Computed values

According to LDA, the (001) surface plane of tetragonal CuAg (P4/nmm, tetragonal) (14.3 Å film) (remark: doubtful: it includes the strain energy of another functional's geometry) has a surface energy per unit area of 1.3 J/m².

According to PET-OMAD-S (machine-learned potential), tetragonal Zn2Li2AsP (P-4m2, tetragonal) has an arithmetic mean of the Voigt and Reuss shear moduli of 47.07 GPa, a VRH-averaged elastic modulus E of 112.8 GPa, a ΔH_mix relative to LiZnAs (F-43m) and LiZnP (F-43m) of 4.775 meV per atom, a VRH Poisson's ratio of 0.198, a polycrystalline P-wave velocity of 5.380 km s⁻¹ and an isotropic aggregate VS of 3.301 km s⁻¹.

At the rev-vdW-DF2 level, a nanosheet of 1T-PtSSe (2 layers) (remark: doubtful) shows a conduction band minimum below the vacuum level of 5.3 eV.

According to PET-OMAD-S (machine-learned potential), cubic TeSe3 (Im-3m, cubic) has an average volume per atom of 24 Å³/atom.

At the PBEsol level, zinc-blende GeC (F-43m, cubic) shows an ε(0) of 11.

At the PET-OMAD-S (machine-learned potential) level, tetragonal CdZnLi2As2 (P-4m2, tetragonal) shows a bulk modulus B0 of 54 GPa.

At the r2SCAN level, neutral antisite S on the Se sublattice (S_Se) in trigonal Zn3SSeTe (P3m1, trigonal) (24-atom cell, from the pure elements) (remark: doubtful: it includes the strain energy of another functional's geometry) shows a formation energy of -0.2 eV.

According to LAK, tetragonal Ge2CO2 (I-4m2, tetragonal) (remark: doubtful: differences from other cells or methods may come from unequal k-meshes, smearings or other settings) has a reciprocal of the direction-averaged inverse hole effective mass of 0.690 m0.

At the HSE06 level, a neutral missing Cr atom (v_Cr) in Cr2CdSe4 spinel (28-atom cell) shows a theoretical max. energy gap near EF of 0.267 eV, a theoretical energy of the lowest unoccupied state relative to the highest occupied state of 0.000 eV, a total spin magnetic moment of the cell of 18 μ_B and a maximum site-projected spin moment of 3.191 μ_B. Experimentally, undoped Cr2CdSe4 (spinel, Fd-3m) has a band gap of 1.3 eV (298 K, approximate).

According to HSE06, α-CdSO4 (Pmn21, orthorhombic) has a theoretical direct gap Eg,dir of 5.188 eV.

At the LDA level, rhombohedral CoFe3 (R-3m, rhombohedral) shows a density of electronic states g(E) within roughly 0.4 eV on either side of the Fermi level of 0.912 states/eV per atom, a near-EF spin polarization of -7.22 % and a maximum site-projected spin moment of 2.382 μ_B.

According to LDA, a nanosheet of MoReWS3Se3 (remark: doubtful: it includes the strain energy of another functional's geometry) has an E_f of -0.6 eV per atom.

At the PBEsol level, the (001) surface plane of orthorhombic MoW2Si6 (C222, orthorhombic) (6.6 Å film) shows an electron work function of 4.4 eV.

At the PBEsol+U level, P on the Te site (P_Te) (site 4 of 5) in monoclinic Zn2Pb4SeTe5 (Pm, monoclinic) (10% P) (remark: doubtful) shows a total spin magnetic moment of the cell of 0.439 μ_B and a maximum site-projected spin moment of 0.062 μ_B.

According to HSE06@PBE, the (010) surface plane of monoclinic MoHfO5 (Cm, monoclinic) (5.7 Å film) has a valence band maximum below the vacuum level of 8.0 eV.

According to SevenNet-0 (machine-learned potential), the (11-20) surface plane of akimotoite (MgSiO3) (R-3, rhombohedral) (4.7 Å film) has a surface energy per unit area of 1.2 J/m².

According to PBE, orthorhombic Ni9PtFeMn (Amm2, orthorhombic) (remark: doubtful: it includes the strain energy of another functional's geometry) has a ΔH_mix relative to Mn2PtNi9 (Cmmm) and Fe2PtNi9 (Cmmm) of -0.671 meV per atom.

At the HSEsol level, the (11-20) surface plane of trigonal ordered In0.5Al0.5As (P3m1, trigonal) (8.3 Å film) shows a theoretical direct gap Eg,dir of 2.135 eV.

According to PBE+D4, the (11-20) surface plane of trigonal ordered Mg0.5Cd0.5Te (P3m1, trigonal) (6.9 Å film) (remark: doubtful: it includes the strain energy of another functional's geometry) has a surface energy per unit area of 0.4 J/m².

At the r2SCAN level, the (11-20) surface plane of trigonal In2NP (P3m1, trigonal) (3.9 Å film) shows a conduction band minimum below the vacuum level of 3.7 eV.

At the PBEsol level, the (100) surface of ScGaN2 (Pmn21) (6.7 Å film) shows an average nearest-neighbor distance ⟨dNN⟩ of 1.922 Å, an extent of the slab's atomic coordinates along the surface normal of 5.219 Å and a shortest interatomic contact of 1.858 Å.

At the PBEsol level, the (11-20) surface plane of hexagonal ReVB4 (P-6m2, hexagonal) (7.1 Å film) shows an average nearest-neighbor distance ⟨dNN⟩ of 1.860 Å, an extent of the slab's atomic coordinates along the surface normal of 5.602 Å and a shortest interatomic contact of 1.650 Å.

At the PBEsol level, Ti2CrN3 (Immm) shows a density of electronic states g(E) within roughly 0.2 eV on either side of the Fermi level of 0.367 states/eV per atom, a near-EF spin polarization of -19.95 % and a maximum site-projected spin moment of 2.033 μ_B.

At the PBEsol level, CoSbS (Pbca) shows a theoretical direct gap Eg,dir of 0.299 eV. As measured, CoSbS (Pbca) has a band gap of 0.62 eV (single crystal, 10 K, absorption edge in optical conductivity).

According to PBEsol, As substituting for Ge in SrPd2Ge2 (I4/mmm) (25% As) has a density of electronic states g(E) within roughly 0.4 eV on either side of the Fermi level of 0.532 states/eV per atom.

At the PET-MAD-S 1.6+D3(BJ) (machine-learned potential) level, Hf3TiS8 (P2/m) shows an arithmetic mean of the Voigt and Reuss shear moduli of 25.26 GPa, a VRH-averaged elastic modulus E of 62.27 GPa and a VRH Poisson's ratio of 0.233.

At the r2SCAN+D3(BJ)-ATM level, a neutral N vacancy (site 6 of 6) in HfZr2N3 (Cm) (36-atom cell, from the pure elements) (remark: doubtful: it includes the strain energy of another functional's geometry) shows a formation energy of 3.8 eV.

According to r2SCAN+D3(BJ), a neutral missing Bi atom (v_Bi) in hexagonal BiLi3 (P63/mmc, hexagonal) (24-atom cell) (remark: doubtful: the moment doesn't fit the electron count, so bands are partly filled on this k-mesh) has a total spin magnetic moment of the cell of 0.865 μ_B and a maximum site-projected spin moment of 0.017 μ_B.

At the r2SCAN+D3(BJ) level, a nanosheet of monoclinic ordered MoS0.5Se1.5 (P2/m, monoclinic) (2 layers) shows a theoretical Eg of 1.2 eV.

According to PET-OMAD-S (machine-learned potential), a neutral missing Si atom (v_Si) (site 3 of 7) in triclinic ordered Ge0.125Si0.875 (P1, triclinic) (32-atom cell, Ge-rich) has a formation energy of 2.9 eV.

According to HSEsol, 1T-SnSe2 has a theoretical Eg of 0.9 eV. Measurements on SnSe2 (P-3m1) find a band gap of 1.0 eV (n-type).

At the r2SCAN+rVV10 level, a neutral Kr interstitial (Kr_i) in trigonal Sn3GeS4Se4 (P-3m1, trigonal) (36-atom cell, from the pure elements) (remark: doubtful: it includes the strain energy of another functional's geometry) shows a formation energy of 1.7 eV.